Simulation summary

Compound; Space group; Case; Method; Theoretical least direct gap [eV]; expt.
ZrGeTe4; Cmc2_1; -; HSE06; 0.99; -
iron(III) selenite; P6_3/m; -; r2SCAN+U; 2.75; -
Nb2K3AsSe11; Cc; -; r2SCAN+rVV10; 1.49; -
CdCeCsSe3; Cmcm; -; B3LYP; 3.29; band gap = 2.4 eV (orthorhombic)
thio-LISICON Li4GeS4; -; -; BEEF-vdW; 2.65; band gap = 4.13 eV (orthorhombic)
In4Te3; Pnnm; on the r2SCAN+rVV10 structure; DD-RSH-CAM; 0.46; band gap = 0.48 eV (In4Se3 type, orthorhombic, direct)
RbScSe2O6; P6_3mc; r2SCAN-optimized structure; G0W0 from r2SCAN; 7.33; optical gap = 4.9 eV (298 K, UV-vis diffuse reflectance)
NaCl-type barium monotelluride; -; at the r2SCAN+rVV10 geometry; B3LYP; 3.20; -